DFT results

When monoclinic (Cl$_{3}$)(AsF$_{6}$) in P2$_{1}$/c is calculated with DFT-r2SCAN, the r2SCAN gap without the coupling is 2.64 eV.
When Cd2SeS in I-42d is calculated with DFT-r2SCAN, the r2SCAN gap without the coupling is 1.29 eV.
When orthorhombic CuGaCl$_{4}$ in Pna2$_{1}$ is calculated with DFT-r2SCAN, the r2SCAN gap without the coupling is 2.35 eV.
We ran DFT-r2SCAN on monoclinic CsTlV$_{2}$O$_{6}$ in C2/c and found that its r2SCAN gap without the coupling is 3.01 eV.
We ran DFT-r2SCAN on β-Zn2V2O7 in C2/m and found that its r2SCAN gap without the coupling is 2.40 eV.
Measurements on As2SeS2 (amorphous) find an optical gap of 2.1 eV. When monoclinic As$_{2}$SeS$_{2}$ in P2$_{1}$/c is calculated with DFT-r2SCAN, the r2SCAN gap without the coupling is 1.26 eV.
When monoclinic K$_{3}$NaHf$_{2}$O$_{6}$ in C2/m is calculated with DFT-r2SCAN, the r2SCAN gap without the coupling is 5.13 eV.
When Sc3GaO6 in Cmc21 is calculated with DFT-r2SCAN, the r2SCAN gap without the coupling is 4.56 eV.
We ran DFT-r2SCAN on cubic In$_{7}$GeIrO$_{8}$ in F$\bar{4}$3m and found that its r2SCAN gap without the coupling is 0.81 eV.
We ran DFT-r2SCAN on tetragonal C$_{37}$H$_{28}$O$_{4}$ in I$\bar{4}$ and found that its r2SCAN gap without the coupling is 3.57 eV.
We ran DFT-r2SCAN on trigonal Cs$_{3}$BaPb$_{2}$Br$_{9}$ in P$\bar{3}$m1 and found that its r2SCAN gap without the coupling is 3.33 eV.
We ran DFT-r2SCAN on trigonal RbGaSbH in P3m1 and found that its r2SCAN gap without the coupling is 1.11 eV.
We ran DFT-r2SCAN on Rb3NaZn2H8 in P-3m1 and found that its r2SCAN gap without the coupling is 4.36 eV.
We ran DFT-r2SCAN on KInCl3 in P-3 and found that its r2SCAN gap without the coupling is 3.36 eV.
Experiment gives GeS (orthorhombic layered, Pnma) a band gap of 1.69 eV (80 K, optical absorption). When GeS in P42/mnm is calculated with DFT-r2SCAN, the r2SCAN gap without the coupling is 0.21 eV.
We ran DFT-r2SCAN on orthorhombic ordered Na$_{0.5}$Li$_{1.5}$Si$_{3}$ in Pnma and found that its r2SCAN gap without the coupling is 0.27 eV.